DFT results

Calculations on trigonal InAl₂N₃ (space group P3m1) ([0001] axis strained uniaxially by -2%) with r²SCAN yield a lowest q = 0 optical phonon frequency ν_opt (minus sign if imaginary) of 111.3 1/cm, a mean κ_lat (T = 300 K) of 81.64 W/(m K), an in-plane (⊥ c) lattice thermal conductivity at room temperature of 101.8 W/(m K), a phonon thermal conductivity along the c-axis at room temperature of 41.27 W/(m K) and an average κL at room temperature (isotopically pure) of 82.15 W/(m K).
Calculations on rhombohedral Sr₂LaTaO₆ (space group R-3) with r²SCAN yield a lowest q = 0 optical phonon frequency ν_opt (minus sign if imaginary) of 73.59 1/cm, a mean electronic dielectric constant ε∞ of 4.090, a direction-averaged n(0) of 2.022 and a signed birefringence (nε − nω) of -0.025.
With HSE06, we obtain for orthorhombic GaBiO₄ (space group Cmmm) (remark: doubtful) a lowest q = 0 optical phonon frequency ν_opt (minus sign if imaginary) of 122.0 1/cm.
Calculations on orthorhombic AuI (space group Cmme) with HSE06+D3(BJ) yield a lowest q = 0 optical phonon frequency ν_opt (minus sign if imaginary) of 35.75 1/cm.
With PET-MAD-S 1.6+D3(BJ) (machine-learned potential), we obtain for CsRb2Ir3S6 (space group Cm) (+2% biaxial strain in the (001) plane) a lowest q = 0 optical phonon frequency ν_opt (minus sign if imaginary) of 72.32 1/cm.
Calculations on triclinic TlHHfF₆ (space group P1) with HSE12 yield a lowest q = 0 optical phonon frequency ν_opt (minus sign if imaginary) of 30.63 1/cm.
Calculations on trigonal BaSr₂ZrAl₂O₉ (space group P-3m1) with r²SCAN yield a lowest q = 0 optical phonon frequency ν_opt (minus sign if imaginary) of 109.3 1/cm.
With PET-OMat-S (machine-learned potential), we obtain for LiKHgTe (space group F-43m) a lowest q = 0 optical phonon frequency ν_opt (minus sign if imaginary) of 43.84 1/cm.
Calculations on tetragonal LaSnC (space group P4/nmm) with MACE-MPA-0 (machine-learned potential) yield a lowest q = 0 optical phonon frequency ν_opt (minus sign if imaginary) of -221.2 1/cm.
With r²SCAN, we obtain for monoclinic BaSrZrS₄ (space group P2₁/m) (in the BaSrTiS₄ lattice) a lowest q = 0 optical phonon frequency ν_opt (minus sign if imaginary) of -64.43 1/cm, a mean electronic dielectric constant ε∞ of 4.856 and a direction-averaged n(0) of 2.204.
Calculations on damiaoite (PtIn₂) ([110] axis strained uniaxially by +1.5%) with r²SCAN yield a lowest q = 0 optical phonon frequency ν_opt (minus sign if imaginary) of 132.0 1/cm.
With PET-MAD-S 1.6 (machine-learned potential), we obtain for MgAuAs (space group P63mc) a lowest q = 0 optical phonon frequency ν_opt (minus sign if imaginary) of 51.12 1/cm.
Measurements on Mg2Si (Fm-3m) find a thermal conductivity of 7.9 W/(m K) (300 K). With r²SCAN, we obtain for cubic Mg₂Si a lowest q = 0 optical phonon frequency ν_opt (minus sign if imaginary) of 266.5 1/cm, a mean κ_lat (T = 300 K) of 12.85 W/(m K) and an average κL at room temperature (isotopically pure) of 13.96 W/(m K).
With SevenNet-0 (machine-learned potential), we obtain for rhombohedral ordered LiPbP₀.₅Sb₀.₅ (space group R3m) a lowest q = 0 optical phonon frequency ν_opt (minus sign if imaginary) of 18.93 1/cm.
Calculations on hexagonal Mg₂CoSn (space group P6₃/mmc) with PBEsol yield a lowest q = 0 optical phonon frequency ν_opt (minus sign if imaginary) of 82.38 1/cm.
With PBEsol, we obtain for trigonal SrHfP₂O₈ (space group P-3) a lowest q = 0 optical phonon frequency ν_opt (minus sign if imaginary) of -52.27 1/cm, a mean electronic dielectric constant ε∞ of 3.114, a direction-averaged n(0) of 1.765 and a signed birefringence (nε − nω) of 0.000.
Calculations on monoclinic Sc₄AsSb₂Bi (space group P2/m) (-3.6% (001) biaxial strain, out-of-plane dimension fixed) with PBEsol yield a lowest q = 0 optical phonon frequency ν_opt (minus sign if imaginary) of 62.85 1/cm.
With r²SCAN+D3(BJ), we obtain for rhombohedral H₄GeNCl₃ (space group R3) (P = 2 GPa) a lowest q = 0 optical phonon frequency ν_opt (minus sign if imaginary) of 55.40 1/cm.
With PET-MAD-S 1.6 (machine-learned potential), we obtain for KAgZrF6 (space group P312) a lowest q = 0 optical phonon frequency ν_opt (minus sign if imaginary) of 26.62 1/cm.
With HISS, we obtain for cubic Pd₂AgAs (space group Fm-3m) a lowest q = 0 optical phonon frequency ν_opt (minus sign if imaginary) of 96.90 1/cm.
With PBEsol, we obtain for orthorhombic HfZrCoNi (space group Amm2) (+2% (001) biaxial strain, out-of-plane dimension fixed) a lowest q = 0 optical phonon frequency ν_opt (minus sign if imaginary) of 108.6 1/cm.
With SevenNet-0 (machine-learned potential), we obtain for trigonal RbLaHgBr₆ (space group P312) (P = 1 GPa) a lowest q = 0 optical phonon frequency ν_opt (minus sign if imaginary) of 18.04 1/cm.
Calculations on tetragonal Ti₄TaCu₃ (space group P4/mmm) with r²SCAN yield a lowest q = 0 optical phonon frequency ν_opt (minus sign if imaginary) of 58.57 1/cm.
With HSE06, we obtain for tetragonal GaVO₄ (space group I-4) (P = 6 GPa) a lowest q = 0 optical phonon frequency ν_opt (minus sign if imaginary) of 152.1 1/cm.